First-principles data

With r2SCAN meta-GGA, we obtain for Ta3Nb4VC2N6 [Cm, #8] a formation energy of -1.07 eV per atom.

With DFT (PBEsol), we obtain for S_Br in a sheet of MoAsBr (1 out of 12) (remark: doubtful: the moment doesn't fit the electron count, so bands are partly filled on this k-mesh) a net spin moment of the cell of 0.500 μB and a largest spin moment on one atom of 0.046 μB.

With PET-OMat-S (machine-learned potential), we obtain for V_Si^0 (site 2 of 4) in RuNiSi [Pm, #6] (24-atom supercell, referenced to the pure elements) a formation energy of 2.91 eV.

Calculations on the (110) surface of Ti2ZnSn [Pmmm, #47] (4.7 Å thin film) with r2SCAN meta-GGA yield a work function of 4.56 eV.

Calculations on the (100) surface of Cd2SeTe [P4/nmm, #129] (4.2 Å thin film) with DFT (PBEsol) yield an ionization potential of 4.66 eV.

With WC, we obtain for NbMoCN [P3m1, #156] a density of states within about 0.4 eV of the Fermi level of 0.360 states/eV per atom.

With r2SCAN meta-GGA, we obtain for As_Ga^0 (next to 3 As and 1 P) in Ga2AlP2As [P3m1, #156] (24-atom supercell, referenced to the pure elements) (remark: doubtful: it includes the strain energy of another functional's geometry) a formation energy of 2.43 eV.

With HSE06 hybrid DFT, we obtain for rock-salt LiCl [Fm-3m] a calculated smallest direct gap of 7.639 eV. Measurements on it find a band gap of 9.4 eV (rock salt, mostly low-temperature values).

Calculations on the (100) surface of CaGa [Cmcm, #63] (3.9 Å thin film) with DFT (PBEsol) yield a mean distance to the nearest neighbour of 2.744 Å, a distance between the film's outermost nuclei of 2.514 Å and a shortest distance between two atoms of 2.522 Å.

With HSE06@PBE, we obtain for HfZrO4 [I4_1/a, #88] a calculated band gap of 6.30 eV.

With PET-MAD-S 1.6 (machine-learned potential), we obtain for ZrTa5C6 [C2/m, #12] (remark: without LO-TO splitting) a highest zone-center phonon frequency of 625 cm⁻¹.

Calculations on the (100) surface of TiMoCu2 [Pmn21] (4.4 Å film) with DFT (PBE) yield a surface energy of 1.58 J/m².

Calculations on Fe4Ni [C2/m] with DFT (PBEsol) yield a shortest distance between two atoms of 2.411 Å.

Calculations on monoclinic ZrO2 with DFT (PBE) yield a lattice constant a of 5.190 Å, a lattice constant b of 5.242 Å and a lattice constant c of 5.378 Å. When it is measured, a = 5.147, b = 5.204, c = 5.313 Å (X-ray powder diffraction, on the paper's own axes).

With DFT (PBE), we obtain for K_Sr in SrAl2Si2 [P-3m1, #164] (1 out of 6) a density of states within about 0.4 eV of the Fermi level of 0.169 states/eV per atom.

With DFT (PBE), we obtain for the (010) surface of VW2Ge2Si4 [Fmmm, #69] (12.0 Å thin film) a surface energy of 1.93 J/m².

Calculations on a (110) film of AlAs (~10 Å thick) with PBE0@PBE yield a calculated band gap of 2.06 eV.

Calculations on FeCoB2 [Amm2, #38] with MACE-MPA-0 (machine-learned potential) yield a bulk modulus of 245 GPa.

Calculations on Sb_Ge (site 2 of 2) in PbGe3O8 [Immm, #71] (1 out of 6) with r2SCAN meta-GGA yield a calculated widest gap near the Fermi level of 0.316 eV and a calculated gap between filled and empty levels of 0.000 eV.

With DFT (PBEsol), we obtain for the (100) surface of HfTiO4 [C2/m, #12] (10.1 Å thin film) a surface energy of 1.07 J/m².

With r2SCAN meta-GGA, we obtain for the (010) surface of TiCoNi2Al2 [Amm2, #38] (4.0 Å thin film) a surface energy of 1.83 J/m².

Calculations on the (0001) surface of 4H-Ag [P63/mmc] (7.0 Å film) with DFT-LDA (remark: doubtful: it includes the strain energy of another functional's geometry) yield a surface energy of 1.18 J/m². In experiments on Ag (Fm-3m), the mean surface energy is 1.14 J/m² (crystal-vapour).

With DFT (PBE), we obtain for Al_Mn in cubic perovskite KMnF3 [Pm-3m, #221] (1 out of 8) (remark: doubtful: the moment doesn't fit the electron count, so bands are partly filled on this k-mesh) a net spin moment of the cell of 4.522 μB and a largest spin moment on one atom of 4.474 μB.

With r2SCAN meta-GGA, we obtain for the (11-20) surface of Pb3SSe2 [P-3m1] (4.3 Å film) an electron affinity of 3.10 eV.

With r2SCAN meta-GGA, we obtain for the (11-20) surface of Ti2CN [R-3m, #166] (4.5 Å thin film) a density of states within about 0.2 eV of the Fermi level of 0.380 states/eV per atom.

With DFT-LDA, we obtain for the (010) surface of orthorhombic ZnGeN2 [Pna2_1, #33] (9.6 Å thin film) an electron affinity of 4.70 eV.

Calculations on the (11-20) surface of α-NiS [P63/mmc] (6.8 Å film) with DFT-LDA yield a work function of 5.00 eV.

Calculations on NiBNBi [P4/nmm, #129] with DFT-LDA yield a calculated band gap of 0.00 eV.

With Vashishta (force field), we obtain for the (010) surface of SiO2 [Cc, #9] (4.4 Å thin film) a surface energy of 0.34 J/m². Experiment gives SiO2 (amorphous) a mean surface energy of 0.259 J/m² (296 K, heat of solution).

With DFT (PBE), we obtain for the (100) surface of GeZrO4 [Cmmm, #65] (6.5 Å thin film) an electron affinity of 6.10 eV.

With DFT (PBE), we obtain for the (0001) surface of Ni2In3 [P-3m1] (15.9 Å film) a work function of 4.00 eV.

Calculations on Au2Mg [I4/mmm, #139] with r2SCAN meta-GGA (remark: doubtful) yield a lattice constant c of 8.909 Å.